DFT results

## Ga3P2N (space group Cc, #9), +1% uniaxial strain parallel to [100]
PET-MAD-S 1.6 (machine-learned potential) results
volume: 16.9 Å³/atom

## SnSi3O8 (space group Cmmm), +2% biaxial strain in the (001) plane
PBE results
volume: 9.4 Å³/atom

## HfSiO4 (space group P-6m2, #187)
PBEsol results
volume: 22.9 Å³/atom
observed: HfSiO4 (I41/amd): volume = 10.73 Å³/atom (diffraction)

## ordered Si0.5Ge2.5P4 (space group Pm, #6)
PBE results
volume: 23.3 Å³/atom

## Cs4BiTaH12 (space group P-3m1, #164)
PW91 results
volume: 20.1 Å³/atom

## Li2AgBi (space group P4/mmm, #123), ordered P4/mmm structure with 67% unlike-atom pairs
LDA results
volume: 17.9 Å³/atom
observed: Li2AgBi (F-43m): volume = 19.10 Å³/atom (diffraction)

## TiSiC2 (space group P3m1, #156)
MACE-MPA-0 (machine-learned potential) results
volume: 11.9 Å³/atom

## ordered Cd0.25Zn0.75S0.75Se0.25 (space group Cm, #8), (001)-plane biaxial strain: +1.6%
r2SCAN results
volume: 22.1 Å³/atom

## YCd3 (space group Fm-3m, #225), at 3 GPa
PET-MAD-S 1.6 (machine-learned potential) results
volume: 21.6 Å³/atom
observed: YCd3 (Fm-3m) at ambient pressure: volume = 25.45 Å³/atom (diffraction)

## Pb5Sn2S5Se2 (space group R3m, #160)
PET-OMAD-S (machine-learned potential) results
volume: 25.9 Å³/atom

## anatase-type ZrO2
CHGNet 0.3.0 (machine-learned potential) results
volume: 14.9 Å³/atom
observed: ZrO2 (P21/c): volume = 11.74 Å³/atom (diffraction)

## ordered Bi2Te1.5S0.5Se (space group Pm, #6)
GFN1-xTB (tight binding) results
volume: 27.3 Å³/atom

## CoNiGe2 (space group P2_1, #4)
LDA results
volume: 12.0 Å³/atom

## 4H-ZnS
LDA results
volume: 19.0 Å³/atom
observed: volume = 19.81 Å³/atom (4-layer polytype, diffraction)

## Pt3Zn3Sn2 (space group Pmm2, #25), -2.4% uniaxial strain parallel to [100]
PET-OMat-S (machine-learned potential) results
volume: 17.8 Å³/atom

## SnCl4 (space group C2/c, #15)
PBE+D3(BJ) results
remark: doubtful
volume: 27.5 Å³/atom

## CsAuO (space group Cmcm, #63)
PBE results
volume: 32.8 Å³/atom
observed: CsAuO (I4/mmm): volume = 26.54 Å³/atom (diffraction)

## zinc-blende InAs (space group F-43m, #216), (110)-plane biaxial strain: +3%
PBE+D3(BJ) results
volume: 29.7 Å³/atom
observed: unstrained InAs (F-43m): volume = 27.79 Å³/atom (diffraction)

## InAl3P2As2 (space group Pmm2), at 0.5 GPa
PET-OMAD-S (machine-learned potential) results
volume: 22.6 Å³/atom

## YCoP (space group P6_3/mmc, #194)
PBE results
volume: 16.9 Å³/atom

## GeHfO4 (space group P63mc)
MACE-MPA-0 (machine-learned potential) results
volume: 25.5 Å³/atom
observed: GeHfO4 (I41/a): volume = 10.34 Å³/atom (diffraction)

## ordered Hf0.5Ti0.5O2 (space group I-4m2, #119), (001)-plane biaxial strain: +2.4%
PBEsol results
volume: 12.8 Å³/atom

## ordered Hf0.25Ti0.75O2 (space group C2/m, #12)
PET-OMat-S (machine-learned potential) results
volume: 11.2 Å³/atom

## Sc5InN6 (space group P2/m, #10), -1% uniaxial strain parallel to [010]
PET-OMAD-S (machine-learned potential) results
volume: 11.3 Å³/atom